Simulation summary

compound; symmetry; case; theory; cell volume per atom [Å³/atom]; expt.
AuCu₂GeTe₄; I4̄2m, no. 121; -; GGA-PBEsol; 26.8; -
FeV₁₅; Cmmm, no. 65; under 4 GPa; r²SCAN; 12.8; -
Co₂Ni₃W₂; Cmmm, no. 65; magnetic configuration: parallel; LDA; 11.6; -
C₄H₅NO₄S; P1̄, no. 2; (001) biaxial strain, ε = +4.5%; HSE06+D3; 10.6; unstrained C4H5NO4S (P-1): volume 10.29 Å³/atom (150 K, diffraction)